Calculated properties

DFT (r2SCAN) predicts that BaPtCuZn (R3m) has a resistivity at 300 K of 25 μΩ cm.
DFT (LDA) gives CsNa2Bi (Pmmn) a volume of 37 Å³/atom.
hybrid DFT (HSE06) predicts that Ca3SeC3 (P-6m2) (ε_[0001] = -0.75%, uniaxial) (remark: without LO-TO splitting) has a highest zone-center phonon of 1767 cm-1.
DFT (r2SCAN) gives Ca2MgO3 (P-3m1) an electron effective mass of 0.69 m_e.
PET-OMAD-S (machine-learned potential) gives AgLiCu2Br4 (I222) (lattice fixed to that of KLiCu2Br4) (remark: without LO-TO splitting) a highest zone-center phonon of 274 cm-1.
DFT (r2SCAN) gives orthorhombic cadmium diphosphide (ε_[010] = -0.5%, uniaxial) a lattice constant a of 9.949 Å, a lattice constant b of 5.405 Å, a lattice constant c of 5.210 Å, a density of 4.134 g/cm³, a mean distance to the nearest neighbour of 2.299 Å and a shortest distance from Cd to its first shell of neighbours of 2.552 Å. Experiment gives CdP2 (Pna21) a = 9.9, b = 5.408, c = 5.171 Å (diffraction, on the paper's own axes). Experiment gives unstrained CdP2 (α, Pna21) a density of 4.19 g/cm³ (single crystal, directly measured density).
WC predicts that MgInIBrCl (Pmmm) has a volume of 29 Å³/atom.
hybrid DFT (HSE06) predicts that Ti4As5 (I4/m) (remark: without LO-TO splitting) has a highest zone-center phonon of 285 cm-1.
DFT-PBEsol predicts that Mg2CdZnS4 (I-42m) has an electron effective mass of 0.20 m_e.
DFT (r2SCAN) gives NbTi3C2Si2 (Pmm2) a volume of 14 Å³/atom.
r2SCAN+D3(BJ) gives Hf2TiSe6 (R-3) ((0001) in-plane biaxial strain of +3%, no out-of-plane cell relaxation) an energy relative to the unstrained cell of 19.40 meV/atom and a mean in-plane stress, positive in tension of 4.030 GPa.
vdW-DF-C09 gives CoSn2 (I4/mcm) a density of states within about 0.4 eV of the Fermi level of 0.589 states/eV per atom.